{"formula": "AlScY₂N₄", "sg": "R3̄m, no. 166", "case": "ordered, space group R3m, 40% unlike pairs", "xc": "PBEsol", "energy per atom referenced to the R3m-ordered phase with 20% unlike pairs [meV atom⁻¹]": -8.292}
{"formula": "NiMo₂TiGe₈", "sg": "Pm, no. 6", "case": "(010) in-plane biaxial strain of -1%", "xc": "PBE", "length of lattice vector a [Å]": 6.524, "b [Å]": 3.527, "cell length c [Å]": 8.411, "volumetric mass density [g cm⁻³]": 7.571, "mean nearest-neighbour (NN) spacing [Å]": 2.564, "min. Ti–1NN distance [Å]": 2.593}
{"formula": "Ru₂NbZrSi₂", "sg": "Pm, no. 6", "case": "P = 8 GPa", "xc": "r2SCAN", "DOS within ~0.4 eV of E_F [states/eV per atom]": 0.557}
{"formula": "BiSbSeTe₂", "sg": "C2/m, no. 12", "case": "ordered, space group C2/m, 56% unlike pairs", "xc": "LDA", "volume per atom [Å3/atom]": 30.1}
{"formula": "AlScYN₃", "sg": "P3m1, no. 156", "case": "(0001) in-plane biaxial strain of +1.5%", "xc": "PBEsol", "volume per atom [Å3/atom]": 11.5}
{"formula": "MoGeSi", "sg": "Pnma, no. 62", "case": "biaxially strained by +2.4% in the (001) plane, cell otherwise fixed", "xc": "PBEsol", "mean nearest-neighbour (NN) spacing [Å]": 2.566, "min. Ge–1NN distance [Å]": 2.533, "longest center-to-vertex distance in the Ge coordination polyhedron [Å]": 3.028}
{"formula": "Ge₂SSe", "sg": "Pmn2₁, no. 31", "experimental value": "Ge2SSe (alloy, Pnma): smallest direct gap = 1.38 eV (polarised absorption and photoreflectance)", "xc": "HSE06", "calculated E_g (direct) [eV]": 1.683}
{"formula": "Al₄GaSb₅", "sg": "Imm2, no. 44", "xc": "PBEsol", "length of lattice vector a [Å]": 4.360, "b [Å]": 21.77, "cell length c [Å]": 6.151, "volumetric mass density [g cm⁻³]": 4.473, "mean nearest-neighbour (NN) spacing [Å]": 2.662, "min. Al–1NN distance [Å]": 2.669}